DFT results

HSE run on BaGePb (space group No. 62) finished: calculated direct band gap = 0.67 eV, calculated band gap in the presence of spin-orbit coupling = 0.48 eV
HSE run on Cl6HfSn (space group No. 148) finished: calculated direct band gap = 3.67 eV, calculated band gap in the presence of spin-orbit coupling = 3.51 eV
HSE run on trirutile magnesium tantalate finished: calculated direct band gap = 4.51 eV [measured: optical gap = 4.28 eV (at an unstated temperature, from the absorption edge in transmission, on a single crystal)]
HSE run on manganese germanium nitride (space group No. 122) finished: calculated direct band gap = 3.15 eV, calculated band gap in the presence of spin-orbit coupling = 2.66 eV [measured: MnGeN2 (Pna21): band gap = 2.5 eV (powder, diffuse reflectance)]
r²SCAN+rVV10 run on Si3O6S (space group Cm), no spin finished: calculated direct band gap = 1.55 eV
HSE run on FeSi-type osmium monosilicide finished: calculated direct band gap = 1.19 eV [measured: band gap = 0.34 eV (cubic)]
HSE run on CaCs2H4 (space group No. 139) finished: calculated direct band gap = 4.09 eV
HSE run on B3CuS3Se (space group No. 12) finished: calculated direct band gap = 1.26 eV
HSE run on O3ScTi (space group No. 9) finished: calculated direct band gap = 2.26 eV, density = 4.20 g/cm^3, energy relative to competing phases = 33 meV per atom
HSE run on BiO3Y (space group No. 161) finished: calculated direct band gap = 4.70 eV, calculated band gap in the presence of spin-orbit coupling = 4.14 eV, density = 7.03 g/cm^3, energy relative to competing phases = 64 meV per atom [measured: BiO3Y (defective fluorite-type cubic, Fm-3m): smallest direct gap = 3.6 eV (film, spectroscopic ellipsometry and optical transmission)]
HSE run on Hg2MgS3 (space group No. 44) finished: calculated direct band gap = 1.54 eV
HSE run on Cl5Ga3O (space group No. 14) finished: calculated direct band gap = 5.09 eV